First-principles data

Crystal & Space group & System & Method & Remark & Highest-frequency Γ mode without LO–TO splitting [cm⁻¹] & measured \\
\hline
CS2 & P42/mnm & at 2 GPa & rVV10 & without LO-TO splitting & 1479 & CS2 (Cmce) at ambient pressure: highest zone-centre phonon = 1530 cm⁻¹ (ATR infrared) \\